| Crystal | Symmetry | Case | measured | Theory | Remark | Enthalpy of formation [eV per atom] |
|---|---|---|---|---|---|---|
| monoclinic NaAuH<sub>2</sub>O<sub>2</sub> | Pm | - | - | SevenNet-l3i5 (machine-learned potential) | doubtful: it relaxed to a cell whose proportions differ from the given one's by over 8% | -0.68 |
| trigonal In<sub>2</sub>AlPAs<sub>2</sub> | P3m1 | - | - | MACE-MPA-0 (machine-learned potential) | - | -0.30 |
| Ge2CO2 | I-4m2 | - | - | LDA | doubtful: it includes the strain energy of another functional's geometry | -0.83 |
| orthorhombic zirconium titanate | Pmc2<sub>1</sub> | - | ZrTiO4 (orthorhombic alpha-PbO2 type, disordered, Pbcn): formation enthalpy = -2015 kJ/mol (powder, 298 K, oxide-melt solution calorimetry with tabulated oxide enthalpies) | WC | doubtful: it includes the strain energy of another functional's geometry | -3.36 |
| monoclinic Ta<sub>2</sub>I | C2/m | - | - | PBEsol | - | 0.38 |
| Sr2ZrSnO6 | Amm2 | - | - | SevenNet-l3i5+D3(BJ) (machine-learned potential) | - | -2.80 |
| tetragonal NiCu<sub>4</sub>Zn<sub>5</sub> | P4/mmm | - | - | PET-OMat-S (machine-learned potential) | - | -0.12 |
| cubic B1 Ni3 Zn1 | No. 221 | - | - | rSCAN | doubtful: it includes the strain energy of another functional's geometry | -0.13 |
| Co2PtNiAl4 | P4/mmm | - | - | PBEsol | - | -0.71 |
| cubic Au<sub>3</sub>Sn | Fm-3m | - | - | PET-OMat-S (machine-learned potential) | - | -0.03 |
| ZrHfO4 | P-4m2 | - | - | PBEsol | - | -3.51 |
| LaCo7O12 | Im-3 | - | - | PBE+U | - | -1.60 |
| hexagonal HfSiC<sub>2</sub> | P6<sub>3</sub>mc | - | - | LDA | - | -0.01 |
| monoclinic YScGaN<sub>3</sub> | Pm | - | - | r2SCAN | - | -1.36 |
| hexagonal MoReSe<sub>4</sub> | P-6m2 | - | - | r2SCAN | doubtful: it includes the strain energy of another functional's geometry | -0.40 |
| trigonal Cd<sub>2</sub>BiAsS<sub>6</sub> | P-31m | P-31m order with 33% unlike pairs | - | LDA | doubtful: it includes the strain energy of another functional's geometry | -0.27 |
| hexagonal silicon(IV) oxide | P6<sub>3</sub>22 | - | SiO2 (cristobalite): formation enthalpy = -909.5 kJ/mol (298 K) | PBE+D3(BJ) | doubtful: it includes the strain energy of another functional's geometry | -2.81 |
| tetragonal AgCd | P4/mmm | - | AgCd (Pm-3m): formation enthalpy = -18 kJ/mol | PET-OMat-S (machine-learned potential) | doubtful: it relaxed to a cell whose proportions differ from the given one's by over 8% | -0.07 |
| trigonal Lu<sub>2</sub>ScMg<sub>9</sub> | P-3m1 | - | - | PET-OMAD-S (machine-learned potential) | - | 0.01 |
| stannite copper manganese tin sulfide | I-42m | - | - | r2SCAN | doubtful: it includes the strain energy of another functional's geometry | -0.62 |
| tetragonal Zn<sub>3</sub>Ge<sub>2</sub> | P4/mbm | - | - | MACE-MPA-0 (machine-learned potential) | - | 0.21 |
| monoclinic ZrWSe<sub>2</sub>Te<sub>2</sub> | P2/m | - | - | PET-OMAD-S (machine-learned potential) | doubtful: it includes the strain energy of another functional's geometry | -0.59 |
| rhombohedral SnSi<sub>7</sub>C<sub>8</sub> | R3m | - | - | PET-OMAD-S (machine-learned potential) | - | -0.07 |
| rhombohedral Li<sub>2</sub>TaVO<sub>6</sub> | R3 | - | - | PBE | - | -2.63 |
| tetragonal HfNbC<sub>2</sub> | P4/mmm | - | - | PBEsol | - | -0.84 |
| orthorhombic ruthenium monosilicide | Pnma | - | RuSi (phase not stated): formation enthalpy = -67 kJ/mol (298 K) | PBEsol | doubtful: it includes the strain energy of another functional's geometry | -0.58 |
| rhombohedral C1 K4 Pb1 Te1 | No. 160 | - | - | WC | - | 0.03 |
| AlB2Sb3 | P3m1 | - | - | r2SCAN | doubtful: it includes the strain energy of another functional's geometry | 0.51 |
| monoclinic Ta<sub>2</sub>NbCN<sub>2</sub> | Pm | - | - | r2SCAN | - | -1.03 |
| FeCoPt2 | Cmmm | - | - | MACE-MPA-0 (machine-learned potential) | - | -0.16 |
| monoclinic NaV<sub>2</sub>S<sub>4</sub> | P2/m | - | - | PBEsol | doubtful: it includes the strain energy of another functional's geometry | -1.21 |
| ferroelectric orthorhombic hafnium(IV) oxide | - | - | HfO2 (phase not stated): formation enthalpy = -266 kcal/mol (298 K) | PBE | doubtful: it includes the strain energy of another functional's geometry | -3.59 |